Calculations on WAlO4 [C2/m] with PBE0 yield a calculated largest eigenvalue gap in the neighborhood of the Fermi level of 3.103 eV and a calculated HOMO-LUMO energy gap ΔEHL of 3.103 eV.
With WC, we obtain for Na2BiSbO4 [C2] a calculated largest eigenvalue gap in the neighborhood of the Fermi level of 1.091 eV and a calculated HOMO-LUMO energy gap ΔEHL of 1.091 eV.
Calculations on a neutral Cr vacancy in KFeCr2O8 [C2/m] (36-atom cell) with r²SCANh (remark: not the ground state) yield a calculated largest eigenvalue gap in the neighborhood of the Fermi level of 1.964 eV, a calculated HOMO-LUMO energy gap ΔEHL of 1.964 eV, a cell spin magnetic moment of 15 μB and a largest local magnetic moment (spin contribution) of 4.093 μB.
With HSE06, we obtain for the neutral V_O defect in Ac2MnO2Se2 [P-1] (28-atom simulation cell) a calculated largest eigenvalue gap in the neighborhood of the Fermi level of 1.310 eV, a calculated HOMO-LUMO energy gap ΔEHL of 1.047 eV, a cell spin magnetic moment of 0.000 μB and a largest local magnetic moment (spin contribution) of 4.326 μB.
Calculations on the Zn_Hg defect (site 1 of 2) in ordered Mg0.5Hg0.5Se [P1] (1 out of 8) with PBEsol yield a calculated largest eigenvalue gap in the neighborhood of the Fermi level of 0.902 eV and a calculated HOMO-LUMO energy gap ΔEHL of 0.902 eV.
Calculations on the neutral Zn_Cd defect (site 1 of 2) in MgCd2Zn3S6 [Cm] (36-atom simulation cell) with HSE06 yield a calculated largest eigenvalue gap in the neighborhood of the Fermi level of 2.985 eV and a calculated HOMO-LUMO energy gap ΔEHL of 2.985 eV.
Calculations on Re substituting for Sn in chalcopyrite ZnSnAs2 [I-42d] (1 in 8) with HSE06 yield a calculated largest eigenvalue gap in the neighborhood of the Fermi level of 0.357 eV, a calculated HOMO-LUMO energy gap ΔEHL of 0.357 eV, a cell spin magnetic moment of 1 μB and a largest local magnetic moment (spin contribution) of 0.633 μB. In the lab, undoped ZnSnAs2 (I-42d) shows a band gap of 0.73 eV.
With PBEsol, we obtain for the neutral V_Ga defect (site 1 of 4) in Ga4Al4P7As [R3m] (48-atom simulation cell) a calculated largest eigenvalue gap in the neighborhood of the Fermi level of 0.584 eV and a calculated HOMO-LUMO energy gap ΔEHL of 0.000 eV.
With HSE06, we obtain for the Se_O defect in Ba2ZrSnO6 [Fm-3m] (1 out of 24) a calculated largest eigenvalue gap in the neighborhood of the Fermi level of 4.744 eV and a calculated HOMO-LUMO energy gap ΔEHL of 4.744 eV. In the lab, undoped BaZr0.5Sn0.5O3 (alloy, Pm-3m) shows a band gap of 4.2 eV (UV-vis diffuse reflectance at room temperature).
With HSEsol, we obtain for an isolated sheet of YSI a calculated largest eigenvalue gap in the neighborhood of the Fermi level of 3.721 eV and a calculated HOMO-LUMO energy gap ΔEHL of 3.721 eV.
Calculations on NiB4O7 [Cmcm] with HSE06 (remark: doubtful) yield a calculated largest eigenvalue gap in the neighborhood of the Fermi level of 4.740 eV.
Calculations on CsRbHCl [R3m] with OFR2 yield a calculated largest eigenvalue gap in the neighborhood of the Fermi level of 3.306 eV and a calculated HOMO-LUMO energy gap ΔEHL of 3.306 eV.
With HSE06, we obtain for the As_C defect (site 2 of 2) in K2HN3C3O3 [Cmcm] (1 out of 6) a calculated largest eigenvalue gap in the neighborhood of the Fermi level of 2.711 eV, a calculated HOMO-LUMO energy gap ΔEHL of 1.827 eV, a cell spin magnetic moment of 1 μB and a largest local magnetic moment (spin contribution) of 0.206 μB. As measured, undoped K2HN3C3O3 (Cmcm) has an optical gap of 4.94 eV (UV absorption cut-off edge).
With HSE06+D3(BJ), we obtain for the Ti_Sb defect in tetradymite-type Sb2SeTe2 (1 out of 14) (remark: doubtful) a calculated largest eigenvalue gap in the neighborhood of the Fermi level of 0.393 eV and a cell spin magnetic moment of 1 μB. Experimentally, undoped Sb2SeTe2 (R-3m) has a band gap of 0.34 eV (296 K, optical transmission).
Calculations on MgGeP2 [I-42d] with r²SCANh yield a calculated largest eigenvalue gap in the neighborhood of the Fermi level of 2.192 eV and a calculated HOMO-LUMO energy gap ΔEHL of 2.192 eV. Experiment gives MgGeP2 (sphalerite, F-43m) a band gap of 2.0 eV.
Calculations on a neutral Na vacancy (site 2 of 2) in Na2GeHfSe4 [P2/m] (32-atom cell) with HSE06 yield a calculated largest eigenvalue gap in the neighborhood of the Fermi level of 0.951 eV and a calculated HOMO-LUMO energy gap ΔEHL of 0.000 eV.